DFT results

* As2Ga3N(11-20) surface [#156], 5.6 Å thin film: PBEsol electron affinity χ 4.46 eV
* SnPbS2 [P4/mmm], (110) surface, 5.8 Å film: PBEsol electron affinity χ 2.99 eV
* GaAlAsP [Cm], (010) surface, 11.8 Å film: PBEsol electron affinity χ 4.37 eV
* C2PbSi(11-20) surface [#186], 6.8 Å thin film: HSE06@PBE electron affinity χ 3.08 eV
* 2H-MoTe2 [#194], ultrathin sheet, 2-layer: rSCAN electron affinity χ 3.96 eV [experiment: MoTe2 (P63/mmc): electron affinity = 4.14 eV (film, 5.6 nm, UPS valence edge combined with the Tauc gap)]
* In3AsSb2 [I-4m2], (100) surface, 9.1 Å film: PBEsol electron affinity χ 4.01 eV
* ordered Sn0.5Ge0.5S, ultrathin sheet: PBE electron affinity χ 3.88 eV
* zinc-blende AlAs(110) surface [#216], 6.1 Å thin film: r2SCAN electron affinity χ 5.03 eV [experiment: AlAs (zincblende, F-43m): electron affinity = 3.5 eV (298 K)]
* Al2InN4Y(11-20) surface [#156], 5.1 Å thin film: PBEsol electron affinity χ 3.29 eV
* ordered Ga0.25Al0.75N(100) surface [#31], 4.7 Å thin film: PBE0@PBE electron affinity χ 2.89 eV
* H4Li2Pd(101) surface [#139], 3.7 Å thin film: LDA electron affinity χ 3.43 eV
* Ga3H2P3 [#160], ultrathin sheet, number of layers: 1: LDA (remark: doubtful) electron affinity χ 2.45 eV
* CdSb2(100) surface [#33], 22.7 Å thin film: PBE+D3(BJ) electron affinity χ 3.54 eV
* Cd2Mg3Te6Zn(010) surface [#8], 6.8 Å thin film: PBEsol electron affinity χ 3.53 eV
* In2N3Sc(100) surface [#36], 5.3 Å thin film: r2SCAN electron affinity χ 4.20 eV
* cubic K3Sb(110) surface, 11.9 Å thin film: HSE06@PBE electron affinity χ 2.07 eV [experiment: K3Sb (cubic, Fm-3m): electron affinity = 0.9 eV (p-type photocathode)]